rock-salt calcium monosulfide; DFT-PBE; mean electronic relative permittivity: 5.024; long-wavelength refractive index (mean over directions): 2.241; birefringence (extraordinary less ordinary index): 0.000
Ba2SnGeS4, sheet; vdW-DF-cx (remark: doubtful); ionization potential: 2.42 eV
tetragonal strontium acetylide (I4/mmm), -1.5% uniaxial strain parallel to [110]; PBEsol+D4; lowest optical phonon at the zone centre (negative if imaginary): 194.3 cm⁻¹
Y3In5N8 (Cmm2), +2.4% biaxial strain in the (001) plane; DFT (LDA); lattice constant a: 6.805 Å; lattice constant b: 9.686 Å; lattice constant c: 6.455 Å; density: 7.437 g/cm³; mean distance to the nearest neighbour: 2.321 Å; shortest distance from N to its first shell of neighbours: 2.263 Å
ScGaO$_{3}$ (R32); SevenNet-l3i5 (machine-learned potential); bulk modulus: 181 GPa
tellurium(IV) fluoride (P2$_{1}$2$_{1}$2$_{1}$), +3% shear, axes [001] and [010]; PBEsol+D3(BJ); mean electron mass: 1.14 electron masses
Li$_{2}$PdO$_{2}$ (Immm), ε$_{biax}$ = +3% in the (100) plane; B3LYP+D3(BJ); theoretical smallest direct gap: 3.896 eV
trigonal tellurium (P3$_{1}$21), -0.75% uniaxial strain parallel to [11$\bar{2}$0]; DFT-PBEsol; lattice constant a: 4.312 Å; lattice constant c: 5.974 Å; density: 6.640 g/cm³; mean distance to the nearest neighbour: 2.912 Å; shortest distance from Te to its first shell of neighbours: 2.911 Å; longest distance from Te to its first shell of neighbours: 2.914 Å [expt.: unstrained Te (A8, P3121): density 6.23 g/cm³ (X-ray); unstrained Te (hex, P3121): a = 4.45 Å]
cuprite-type disilver oxide; PET-MAD-S 1.6 (machine-learned potential) (remark: without LO-TO splitting); top optical phonon: 542 cm⁻¹ [expt.: highest zone-centre phonon 540 cm⁻¹ (powder, 300 K, far-infrared absorption)]
Sr2VO3F (P4/nmm); PBE+U; net moment: 0.29 μB per atom
Sr2HfGeO6 (Fm-3m), at 5 GPa; DFT-PBEsol; lattice constant a: 7.811 Å; density: 7.280 g/cm³; mean distance to the nearest neighbour: 2.070 Å
SnSi$_{3}$ (P$\bar{3}$m1), ε$_{biax}$ = -1% in the (10$\bar{1}$0) plane; PET-OMat-S (machine-learned potential); energy relative to the unstrained cell: 2.373 meV/atom; mean in-plane stress, positive in tension: -1.556 GPa
gallium mononitride, 2D sheet; revPBE+D3; mean electron mass: 0.24 electron masses
Ta$_{3}$NbN$_{4}$O$_{4}$ (Cm), ε$_{biax}$ = +1% in the (001) plane; MACE-MPA-0 (machine-learned potential); energy relative to the unstrained cell: 3.145 meV/atom; mean in-plane stress, positive in tension: 3.592 GPa
Cd$_{4}$HgTe$_{5}$ (R3m); Stillinger-Weber (force field); bulk modulus: 43 GPa
Li$_{2}$TaNbS$_{6}$ (P4/m), under an applied pressure of 6 GPa; PET-OMAD-S (machine-learned potential); volume: 17.8 Å³ per atom
InGa$_{2}$P$_{2}$As (P3m1), under an applied pressure of 4 GPa; PET-MAD-S 1.6 (machine-learned potential); lowest optical phonon at the zone centre (negative if imaginary): 44.91 cm⁻¹
MgZn$_{3}$Se$_{2}$Te$_{2}$ (Pm); DFT (LDA) (remark: doubtful); hole mass (harmonic mean over directions): 0.497 m_e
InGaN$_{2}$ (P$\bar{4}$m2); PET-OMat-S (machine-learned potential); shear modulus (Hill average): 76.26 GPa; Young's modulus (Hill average): 193.6 GPa; elastic constant C11: 260.5 GPa; elastic constant C12: 47.24 GPa; elastic constant C13: 109.4 GPa; elastic constant C33: 208.2 GPa
zirconium titanate (Cm), ε$_{biax}$ = +2% in the (001) plane; rigid-ion Morse (force field) (remark: doubtful); energy relative to the unstrained cell: 10.80 meV/atom; mean in-plane stress, positive in tension: 5.997 GPa
AuNaTe$_{4}$ (P2/c); DFT-PBE; volume: 34.0 Å³ per atom
Sn$_{3}$SiO$_{8}$ (Cmmm); DFT-PBE; theoretical band gap: 1.11 eV
LaYPt4Ga4 (P4mm), at 12 GPa; DFT-PBEsol; volume: 17.2 Å³ per atom
Al$_{4}$P$_{2}$AsSb (Pmm2), ε$_{biax}$ = -1% in the (010) plane; DFT-r2SCAN; volume: 22.8 Å³ per atom